Crystal, Space group, Case, observed, Functional, Remark, Result
Ba2IrAuGe, "P4/nmm, #129", -, -, r²SCAN, -, magnitude of the Au quadrupole coupling constant 325 MHz; max. NQR freq. (Au) 162 MHz
Rb3CuO2, "P21/c, #14", electron carriers, -, r2SCAN+SOC, -, Seebeck coefficient α for a doping density of 1e+21/cm³ at 900 K -63 μV K⁻¹
Ba2PtIn6, "P-3m1, #164", -, -, r²SCAN, -, main component Vzz of the EFG tensor at Pt -1.25 ×10²¹ V/m²; platinum electric field gradient (EFG) asymmetry parameter 0.00
GaAlF6, "R-3, #148", "substitutional vanadium impurity at the Ga site, growth conditions most conducive to defect formation", -, r2SCAN with HSE06 band edges, -, charge-state +2 formation energy (EF at the VB maximum) -6.08 eV; charge-state +1 formation energy (EF at the VB maximum) -3.97 eV; charge-state 0 formation energy (EF at the VB maximum) 0.07 eV; charge-state -1 formation energy (EF at the VB maximum) 7.42 eV
Sr3Au2Ga4, "C2/m, #12", -, -, r²SCAN, -, main component Vzz of the EFG tensor at Au 38.2 ×10²¹ V/m²; gold electric field gradient (EFG) asymmetry parameter 0.35; magnitude of the Au quadrupole coupling constant 505 MHz; max. NQR freq. (Au) 257 MHz
orthorhombic BiVO4 (010) contacted by tetragonal W5Si3 (101), -, -, -, r2SCAN+rVV10 with HSE06 band edges, this method failed a lab check: a barrier's change between two metals on one substrate, φBn 0.21 eV
TiN on an InGaAs2 (110) substrate, -, -, -, r2SCAN with HSE06 band edges, this method failed a lab check: a barrier's change between two contacts on one III–V crystal; this method failed a lab check: a barrier's change between two nitrides or other such compounds on Si or Ge, φBn -0.23 eV
Y4CoPt3, Pmm2, -, -, r2SCAN+SOC, -, magneto-crystalline anisotropy energy density K_MCA 0.38 MJ/m³; magnetic anisotropy energy (MAE) 0.42 meV per magnetic atom
rhombohedral Sr3V2O8 (0001)/cubic PbTe (111) interface, -, -, -, r2SCAN+rVV10 with HSE06 band edges, this method missed its lab check, barrier height for electrons going from PbTe to Sr3V2O8 2.00 eV
Ba3TeS2, "P-3m1, #164", -, -, HSE06+SOC, -, "S (undoped, τ ∝ 1/DOS, 900 K) -718 μV K⁻¹"
LaCuOTe, "P4/nmm, #129", geometry optimized with r2SCAN, "band gap 2.4 eV (powder, optical measurement)", G₀W₀@PBE, -, calculated band gap 2.33 eV
MgMnV(PO4)2F2, "P1, #1", -, -, r2SCAN+U shifted to the HSE06 gap, -, absorption coefficient at 589 nm from direct transitions 8.7 per μm